Q: What does DFT-PBEsol give for ordered PtTe0.75S0.25 [I-42m] (remark: doubtful)?
A: The density is 10.36 g/cm³ and the lattice constant c is 13.32 Å.

Task: estimate the PBE+D3(BJ) result for Zn2SSe [P-4m2] (+3% biaxial strain in the (001) plane).
Answer: volume 21.4 Å³/atom

Q: What does DFT-PBE give for ordered In0.75Al0.25N [P3m1]?
A: The theoretical band gap is 0.26 eV.

Q: What does PET-OMAD-S (machine-learned potential) give for CuAu-ordered In0.5Ga0.5Sb [P-4m2] (remark: without LO-TO splitting)?
A: The highest zone-center phonon frequency is 199 cm-1.

Q: What does DFT (LDA) give for BaCd3F8 [Pm-3m] (remark: doubtful: the cell and its end members may not have kept one structure)?
A: The energy of mixing from CdF2 and BaF2 in the Fm-3m structure is 66.67 meV/atom.

Task: estimate the DFT-r2SCAN result for A15 V3Si [Pm-3n] (at 12 GPa).
Answer: volume 12.1 Å³/atom
Measurements on V3Si (Pm-3n) at ambient pressure find a volume of 13.24 Å³/atom (diffraction).

Q: What does WC give for Nb2AlC MAX phase [P6_3/mmc] (at 4 gigapascals)?
A: The density of states within about 0.2 eV of the Fermi level is 0.382 states/eV per atom.

Task: estimate the DFT-PBE result for Ru3Pd [Pm-3m].
Answer: density of states within about 0.4 eV of the Fermi level 1.277 states/eV per atom, shear modulus (Hill average) 158.9 GPa, Young's modulus (Hill average) 398.9 GPa, highest zone-centre vibration of the computed cell 206.5 cm⁻¹, energy of mixing from Pd and Ru in the Fm-3m structure 145.8 meV/atom and Poisson's ratio (Hill average) 0.256

Task: estimate the GW (G0W0@PBEsol) result for AlB3N4 [P-43m].
Answer: theoretical smallest direct gap 5.140 eV

Q: What does DFT-r2SCAN give for ordered Ge0.125Si0.875 [I-42m]?
A: The volume is 20.4 Å³/atom.

Task: estimate the DFT-PBE result for zinc blende SiC ((110)-plane biaxial strain: +1.5%).
Answer: theoretical band gap 1.24 eV
Experiment gives unstrained SiC (3C, F-43m) a band gap of 2.3 eV (indirect).

Q: What does DFT-PBEsol give for beta-Mg2Si (uniaxial strain ∥ [111]: -0.8%)?
A: The bulk modulus is 57 GPa.
In the lab, unstrained Mg2Si (Fm-3m) shows a bulk modulus of 55 GPa.

Q: What does PET-OMAD-S+D3(BJ) (machine-learned potential) give for cristobalite-type BPO4 ((100)-plane biaxial strain: -1.5%)?
A: The volume is 10.1 Å³/atom.
Experiment gives unstrained BPO4 (I-4) a volume of 10.38 Å³/atom (diffraction).

Q: What does DFT-PBEsol give for Ge2Si [Fm-3m]?
A: The volume is 19.1 Å³/atom.

Q: What does DFT-r2SCAN give for Heusler LiNi2Sn?
A: The density of states within about 0.2 eV of the Fermi level is 0.605 states/eV per atom and the mean Fermi velocity is 5.375 10⁵ m/s.

Q: What does revPBE give for ordered Mg2Sn0.75Ge0.25 [Pm-3m]?
A: The formation energy is -0.18 eV/atom.